When Al3GaAs4 (P-43m) is calculated with GFN1-xTB (tight binding), the volume is 22.2 Å^3/atom.
When the (11-20) surface of Hf2Zr2CN3 (R3m) (8.1 Å film) is calculated with r2SCAN, the electronic DOS in a window of about ±0.2 eV centered on the Fermi energy is 0.403 states/eV per atom.
When Sb4Se3Te3 (C2/m, #12) is calculated with revPBE, the theoretical band gap is 0.25 eV. When Sb2Se1.5Te1.5 (alloy) is measured, the optical gap is 0.09 eV (optical properties).
We ran PBEsol on a slab model of the (111) surface of Na2S (disodium sulfide) (about 11 Å thick, with Ag for the outermost Na) and found that its electron affinity (EA) is 4.71 eV.
We ran PBE on the NiPtFe2(010) surface (C2/m, #12) (4.0 Å film) and found that its work function Φ is 4.61 eV.
When the double perovskite strontium magnesium tungstate(100) surface (I4/m, #87) (8.2 Å film) is calculated with PBEsol, the E_vac − E_VBM is 5.50 eV.
We ran PBEsol on MoSi2-type CuHf2 and found that its volume is 18.1 Å^3/atom. Experimentally, it has a volume of 18.64 Å³/atom (diffraction).
We ran r2SCAN on HfSnGe2O8 (Cmm2) and found that its a is 6.488 Å, its unit cell dimension b is 6.528 Å and its cell parameter along the c axis is 6.113 Å.
We ran SevenNet-0 (machine-learned potential) on SnTiO4 (I-4m2, #119) and found that its formation energy from the elements is -2.31 eV per atom.
When Si4SnGe3 (P-43m, #215) is calculated with PBE, the density ρ is 3.982 g cm⁻³, the average nearest-neighbour interatomic distance is 2.464 Å, the a is 5.721 Å, the average nearest-neighbor distance around Ge (CN = 4) is 2.450 Å and the average nearest-neighbor distance around Sn (CN = 4) is 2.564 Å.
We ran PBEsol on Pt2Ti2GeSi (R3m, #160) and found that its theoretical minimum direct energy gap is 1.202 eV.
We ran PBEsol on a slab model of the (100) surface of LaGaO3 (lanthanum gallium oxide) (about 8 Å thick, with Se for the outermost O) and found that its E_vac − E_VBM is 5.88 eV.
We ran HSE06 on a neutral O vacancy defect (site 1 of 3) in β-GaInO3 (30-atom cell) and found that its theoretical largest spacing between adjacent energy levels near the Fermi level is 2.403 eV and its theoretical gap between the highest occupied and lowest unoccupied levels is 2.403 eV. Experimentally, undoped GaInO3 (β-Ga2O3 type, C2/m) has a band gap of 3.3 eV (approximate).
When a (001) film of NiGe (about 12 Å thick, with Al for the outermost Ge) is calculated with LDA, the electronic DOS in a window of about ±0.2 eV centered on the Fermi energy is 0.325 states/eV per atom.
When the rock-salt barium monotelluride(110) surface (4.9 Å film) is calculated with HSE06, the electron affinity (EA) is 1.76 eV. Experiment gives BaTe (cubic, Fm-3m) an electron affinity of 1.43 eV (298 K).
When the (100) surface of Pt2GeSi (Pmn21) (5.5 Å film) is calculated with PBE, the work function Φ is 4.75 eV.
When a neutral Co-on-Si antisite (next to 4 Ni) in CoNiSi4 (R-3m) (48-atom cell, from the pure elements) is calculated with PBEsol (remark: doubtful: it includes the strain energy of another functional's geometry), the ΔE_f is 1.02 eV.
When the cotunnite-type zirconium oxide(001) surface (Pnma, #62) (12.9 Å film) is calculated with r2SCAN, the E_vac − E_VBM is 7.96 eV.
When the hexagonal indium(III) nitride(11-20) surface (5.4 Å film) is calculated with PBE, the surface energy γ is 1.31 J/m^2.
We ran r2SCAN on neutral antisite C on the Si sublattice in TiSi2C3 (I-4m2, #119) (54-atom cell, from the pure elements) and found that its ΔE_f is 4.45 eV.
We ran LDA on an atomically thin sheet of ZrHfSe3Te (Pm, #6) (3 layers) and found that its work function Φ is 5.27 eV.
We ran r2SCAN+rVV10 on the CuNi2Co2(10-11) surface (R-3m, #166) (8.5 Å film) and found that its electronic DOS in a window of about ±0.2 eV centered on the Fermi energy is 0.837 states/eV per atom, its degree of spin polarisation around E_F is -64.29 % and its max. atomic spin moment m_s is 2.049 μB.
We ran revPBE+D3(BJ) on the ilmenite-type magnesium metastannate(0001) surface (R-3, #148) (4.7 Å film) and found that its electron affinity (EA) is 2.46 eV.
When a (110) film of MoNiSi (about 10 Å thick (on the ordered crystal's own axes)) is calculated with PBE, the a is 3.963 Å, the unit cell dimension b is 5.604 Å, the average nearest-neighbour interatomic distance is 2.378 Å and the vertical height h between the lowest and highest atoms is 7.972 Å.
When an atomically thin sheet of Sn2Zr2S5Se3 (Pm, #6) (1 layer) is calculated with LDA (remark: doubtful), the work function Φ is 6.21 eV.
When SnTiGe4Si2O16 (Pmm2, #25) is calculated with PBEsol+U, the conduction-band effective mass is 0.45 m_0.
We ran PET-MAD-S 1.6 (machine-learned potential) on a neutral Sb vacancy in rock-salt YSb (Fm-3m) (32-atom cell, Y-rich) and found that its ΔE_f is 0.61 eV.
When a neutral Te vacancy (site 3 of 7) in GeBi3SbTe7 (P3m1) (36-atom cell) is calculated with r2SCAN+rVV10, the avg. 1NN radial relaxation around the defect (+ outward, − inward) is -0.156 Å and the largest displacement of a host atom is 0.331 Å.
When the Sn2NiPt(010) surface (Pnnm, #58) (10.6 Å film) is calculated with PBE, the electronic DOS in a window of about ±0.2 eV centered on the Fermi energy is 0.523 states/eV per atom.
We ran PBE on Se substituting for Te in ZnTe (F-43m) (1 in 16) and found that its a is 6.153 Å, its avg. dopant–NN distance (4 neighbors) is 2.531 Å and its change in cell volume per atom is -1.328 %.
When the MoTaZr(010) surface (Cmmm, #65) (13.9 Å film) is calculated with PBE, the average nearest-neighbour interatomic distance is 2.696 Å, the film thickness measured between the outermost atomic centers is 11.46 Å and the minimum distance between any two atoms is 2.585 Å.
We ran r2SCAN on Cd4CaSrSb4 (C2/m, #12) and found that its formation energy from the elements is -0.62 eV per atom.